First-principles data

1. F₆HgKLi in No. 149: GGA-PBEsol volume per atom 16.2 Å³/atom
2. CaGa₂Pt in No. 63: GGA-PBEsol volume per atom 18.6 Å³/atom
3. La₆O₂Sn₃ in No. 139: r2SCAN+D3(BJ) volume per atom 28.8 Å³/atom
4. ordered Cu₂HgGeTe₃.₅S₀.₅ in No. 1: PET-OMAD-S+D3(BJ) (machine-learned potential) volume per atom 25.9 Å³/atom
5. Cl₄MgSr in No. 65: SevenNet-0 (machine-learned potential) volume per atom 28.1 Å³/atom
6. HLiS in No. 40: r²SCAN volume per atom 15.6 Å³/atom [measured: volume 15.90 Å³/atom (diffraction)]
7. BiPTi₂ in No. 194: GGA-PBEsol volume per atom 18.3 Å³/atom
8. LaPdSi in No. 43: MACE-MPA-0 (machine-learned potential) volume per atom 22.7 Å³/atom
9. CoPt in No. 2: r²SCAN volume per atom 13.3 Å³/atom [measured: CoPt (P4/mmm): volume 13.34 Å³/atom (diffraction)]
10. CdPbAsSb in Cc: SG4 volume per atom 32.4 Å³/atom
11. MgS₃Sr₂ in No. 164: PET-OMat-S (machine-learned potential) volume per atom 24.3 Å³/atom
12. HfZr3Co4Ni4In4 in P-43m: SevenNet-l3i5 (machine-learned potential) volume per atom 15.8 Å³/atom
13. NbPt₂Si₆W₂ in No. 8: GGA-PBEsol volume per atom 14.3 Å³/atom
14. Ru in Fm-3m: GGA-PBEsol volume per atom 13.4 Å³/atom [measured: Ru (P63/mmc): volume 13.57 Å³/atom (diffraction)]
15. Li₈Pb₃ in No. 12: SevenNet-0 (machine-learned potential) volume per atom 19.1 Å³/atom [measured: Li8Pb3 (R-3m): volume 19.03 Å³/atom (diffraction)]
16. MnS₂Se₂Y₂ in No. 74: GGA-PBEsol volume per atom 24.8 Å³/atom
17. Co₂Ti in No. 62: MACE-MPA-0 (machine-learned potential) volume per atom 12.2 Å³/atom [measured: Co2Ti (Fd-3m): volume 12.55 Å³/atom (diffraction)]
18. Sr2TaN3 in C2/c: r²SCAN volume per atom 17.8 Å³/atom [measured: volume 17.68 Å³/atom (diffraction)]
19. FeNiSe₄ in No. 12: r2SCAN+rVV10 volume per atom 18.7 Å³/atom
20. ordered MgAs₀.₅Sb₁.₅ in No. 36: PET-OMat-S (machine-learned potential) volume per atom 33.2 Å³/atom
21. ordered Hf₀.₂₅Zr₀.₇₅O₂ in No. 6: MACE-MPA-0 (machine-learned potential) volume per atom 10.5 Å³/atom
22. IrAl2 in P-62m: GGA-PBEsol volume per atom 14.4 Å³/atom
23. AlMg₃Zn in No. 12: PET-OMat-S (machine-learned potential) volume per atom 20.3 Å³/atom
24. Cd₃PbSe₄ in No. 121: HSE volume per atom 31.6 Å³/atom
25. ordered Cu₃VS₂Te₀.₅Se₁.₅ in No. 8: PET-MAD-S 1.6 (machine-learned potential) volume per atom 21.2 Å³/atom
26. AsSbTe₃ in No. 62: r2SCAN+D3(BJ) volume per atom 31.5 Å³/atom
27. CuBiSF2 in Cmcm: r²SCAN volume per atom 17.6 Å³/atom
28. HfLaO₁₄Y₃Zr₃ in No. 166: r²SCAN volume per atom 13.4 Å³/atom
29. Cl₄Cs₂FZn in No. 123: SevenNet-l3i5 (machine-learned potential) volume per atom 32.4 Å³/atom
30. V8CrW3 in C2/m: SevenNet-l3i5 (machine-learned potential) volume per atom 13.9 Å³/atom
31. B₂Co₅Ga in No. 71: GGA-PBEsol volume per atom 9.5 Å³/atom
32. TiNiP in Pnma: SevenNet-l3i5 (machine-learned potential) volume per atom 12.5 Å³/atom